A neutral O vacancy (site 3 of 3) in LaCuO3 (P21/c) (40-atom cell) was studied in HSE06, where its calculated E_LUMO − E_HOMO equals 1.477 eV.

A neutral N interstitial in TaMo4N5 (Amm2) (50-atom cell, from the pure elements) was studied in HSE06 (remark: doubtful: it includes the strain energy of another functional's geometry), where its energy of formation equals 4.05 eV.

A sheet of LiZnCl3 (Cmc21) (1 layer) was studied in rVV10, where its electron affinity equals 3.55 eV.

P substituting for As (site 3 of 5) in In4Al4As5Sb3 (Cm) (1 in 10) was studied in r2SCAN, where its substitutional energy equals 0.00 eV.

Within LDA, Cd substituting for Cr in Rb2CrH5 (P4/mmm) (1 in 4) (remark: not the ground state) is found to have a net μ_spin per cell of 10 μ_B and a largest on-site spin moment of 3.215 μ_B.

The (311) surface of NbRh3 (Pm-3m) (3.5 Å film) was studied in HSE06, where its calculated bandgap energy equals 0.00 eV.

The point defect Al_Ga[0] (site 1 of 2) in Al2GaInN4 (#156) (48-atom cell, from the pure elements) was studied in PBEsol, where its energy of formation equals -1.71 eV.

A (110) slab of GaV2 (about 11 Å thick) was studied in PBEsol, where its vacuum work function equals 4.72 eV.

The point defect Sn_Ge in Ag2BaGeSe4 (#23) (1 in 4) was studied in DD-RSH-CAM, where its calculated largest gap near EF equals 1.418 eV and its calculated E_LUMO − E_HOMO equals 1.418 eV. In experiments on undoped Ag2BaGeSe4 (orthorhombic, I222), the band gap is 1.57 eV.

A two-dimensional structure of ordered Zr0.75Ti0.25S2 was studied in MS0, where its ionization energy equals 6.69 eV.

AlInSc(11-20) surface (#187) (9.3 Å film) was studied in r2SCAN, where its surface energy γ equals 0.96 J/m^2.

CuNiTe(110) surface (#216) (10.2 Å film) was studied in OFR2 (remark: doubtful: it includes the strain energy of another functional's geometry), where its surface energy γ equals 0.80 J/m^2.

InBa2O3Cl(100) surface (#129) (10.5 Å film) was studied in r2SCAN+D3(BJ)+SOC, where its ionization energy equals 4.65 eV.

Within r2SCAN+rVV10+SOC, the point defect P_C (site 4 of 5) in W2Nb4C5 (#5) (1 in 15) is found to have a density of states within about 0.4 eV of the Fermi energy of 0.421 states/eV per atom.

Within r2SCAN, Mo substituting for Ti (site 2 of 2) in Ti3C2N (C2/m) (1 in 15) is found to have a density of states within about 0.4 eV of the Fermi energy of 0.283 states/eV per atom.

The point defect Pb_Sn in SnPt6Ti (#123) (1 in 4) was studied in r2SCAN+SOC (remark: doubtful: it includes the strain energy of another functional's geometry), where its substitutional energy equals 1.18 eV.

The point defect Zr_Ti in PdTiTe4 (#164) (1 in 4) was studied in MACE-MPA-0 (machine-learned potential) (remark: doubtful: it includes the strain energy of another functional's geometry), where its substitutional energy equals -0.61 eV.

Within PBEsol, Ir4Zn4Cr (#8) is found to have a density of states within about 0.4 eV of the Fermi energy of 0.674 states/eV per atom, a spin polarization near the Fermi level of 31.86 % and a largest on-site spin moment of 1.227 μ_B.

Co2Fe5 (#166) was studied in vdW-DF2 (remark: doubtful: it includes the strain energy of another functional's geometry), where its E_f equals 0.04 eV atom⁻¹.

double perovskite CaBa2TeO6(110) surface (5.9 Å film) was studied in MS0 (remark: doubtful: it includes the strain energy of another functional's geometry), where its surface energy γ equals 1.16 J/m^2.

Within r2SCAN, InSc (#123) is found to have an a-axis length of 3.231 Å and a lattice parameter c of 4.264 Å.

Ga2Pd2PtRh(110) surface (#26) (10.8 Å film) was studied in r2SCAN, where its mean distance to the closest neighbouring atom equals 2.490 Å, its slab thickness d between the centres of the outermost atoms equals 9.559 Å and its smallest interatomic separation equals 2.426 Å.

Within MACE-MPA-0 (machine-learned potential), HgPt (#123) is found to have a V/N of 18.1 Å3/atom. Experiment gives HgPt (P4/mmm) a volume of 16.88 Å³/atom (diffraction).

Within rVV10, a sheet of Hf5S5Se3Te2 (Cm) (2 layers) (remark: doubtful) is found to have an electron affinity of 5.02 eV.